Q: What does HSE give for the V₅W₄Ru (101) surface (P4/mmm, No. 123) (slab thickness = 8.9 Å)?
A: The computed band gap is 0.0 eV.

Task: estimate the HISS result for a (100)-oriented surface of Li₂O (lithium oxide) (P4₂/mnm, No. 136) (slab thickness = 10.7 Å).
Answer: computed band gap 3.9 eV
Experimentally, bulk Li2O (Fm-3m) has a band gap of 8.0 eV (single crystal).

Task: estimate the HSE result for GaTaO₄ (gallium tantalate) (C2/m, No. 12).
Answer: computed band gap 5.4 eV
When GaTaO4 (P2/c) is measured, the band gap is 4.61 eV (powder, diffuse reflectance).

Task: estimate the r²SCAN result for a (111)-oriented film of Cu₃Sn (approximately 9 Å thick, with Pt on the outermost Sn sites).
Answer: computed band gap 0.0 eV

Q: What does HSE give for MnCoPd₂Ni₈ (P1̄, No. 2)?
A: The computed band gap is 0.0 eV.

Task: estimate the HSE12s result for CoPd3 (P4/mmm).
Answer: computed band gap 0.0 eV

Task: estimate the r²SCAN result for the (110) surface of Pt5Al (C2/m) (10.9 Å film).
Answer: computed band gap 0.0 eV

Task: estimate the r2SCAN+rVV10 result for the (110) surface of V4CrMn (P4/mmm) (6.1 Å film).
Answer: computed band gap 0.0 eV

Task: estimate the HSE result for YO (yttrium monoxide) (R3̄m, No. 166).
Answer: computed band gap 0.0 eV

Q: What does HSE give for the TaCo₄Al₅ (110) surface (P4/mmm, No. 123) (slab thickness = 4.0 Å)?
A: The computed band gap is 0.0 eV.

Task: estimate the HSE result for the Zn₂GeTe₄ (101) surface (I4̄2m, No. 121) (slab thickness = 21.3 Å).
Answer: computed band gap 1.5 eV

Task: estimate the HSE result for BaPtS₆ (P1̄, No. 2).
Answer: computed band gap 2.4 eV

Q: What does HSE give for SrCaPb4Sn2Te8 (I4/mmm)?
A: The computed band gap is 1.1 eV.

Q: What does MGGAC give for a two-dimensional (2D) nanosheet of MgMoO₄ (magnesium molybdate) (C2/c, No. 15) (2-layer stack)?
A: The computed band gap is 3.9 eV.
As measured, MgMoO4 (C2/m) has an optical gap of 4.97 eV (the energy at which the edge's Urbach tails converge, from 100 to 500 K, by optical absorption, on a single crystal).

Q: What does HSE give for the Y₅NiAu₄ (101) surface (P4/mmm, No. 123) (slab thickness = 10.3 Å)?
A: The computed band gap is 0.0 eV.

Q: What does HSE give for the ZrTiCu (100) surface (P4/nmm, No. 129) (slab thickness = 7.6 Å)?
A: The computed band gap is 0.0 eV.